Calculated properties

crystal; symmetry; method; result; observed
Mg2ZnSb2; P3m1; r2SCAN; "calculated smallest direct gap 1.09 eV; calculated SOC-corrected band gap 0.00 eV"; -
monoclinic potassium trimolybdate; C2/c, monoclinic; HSE06; "calculated smallest direct gap 5.03 eV; calculated SOC-corrected band gap 5.02 eV; crystal density 3.41 g/cm^3; energy above the lowest-energy combination of other phases -16 meV per atom"; density 3.64 g/cm³ (single crystal, X-ray density, X-ray diffraction)
Bi2SeS2; R-3m; HSE06; calculated smallest direct gap 1.41 eV; -
monoclinic Ca2 Ir1 O6 Pt1; C2/m, monoclinic; r2SCAN; calculated smallest direct gap 0.32 eV; -
trigonal ordered Mg₀.₅Zn₀.₅O; P3m1, trigonal; HSE06; "calculated smallest direct gap 3.53 eV; crystal density 4.26 g/cm^3; energy above the lowest-energy combination of other phases 42 meV per atom"; Mg0.5Zn0.5O (alloy, P63mc): band gap 4.5 eV (film)
orthorhombic CaZrO3; Pnma; HSE06; "calculated smallest direct gap 5.68 eV; crystal density 4.64 g/cm^3; energy above the lowest-energy combination of other phases -20 meV per atom"; density 4.621 g/cm³ (perovskite type, X-ray cell volume)
monoclinic Mo1 O5 Zr1; C2/c, monoclinic; HSE06; "calculated smallest direct gap 3.68 eV; calculated SOC-corrected band gap 3.64 eV; crystal density 3.63 g/cm^3; energy above the lowest-energy combination of other phases 80 meV per atom"; -
rhombohedral aluminum monosulfide; R3m, rhombohedral; HSE06; calculated smallest direct gap 3.34 eV; -
Cu2CdSnSe2S2; C2; HSE06; "calculated smallest direct gap 0.95 eV; calculated SOC-corrected band gap 0.92 eV; crystal density 5.21 g/cm^3; energy above the lowest-energy combination of other phases 3 meV per atom"; -
rhombohedral In6 Mo1 O12; R3̄, rhombohedral; HSE06; calculated smallest direct gap 3.72 eV; -
defect chalcopyrite cadmium gallium selenide; I4̄, tetragonal; HSE06; "calculated smallest direct gap 2.40 eV; calculated SOC-corrected band gap 2.25 eV"; smallest direct gap 2.32 eV (thiogallate, 300 K, allowed transition, optical), band gap 2.43 eV
beta-Y2Si2O7; C2/m; HSE06; "calculated smallest direct gap 6.60 eV; calculated SOC-corrected band gap 6.60 eV"; -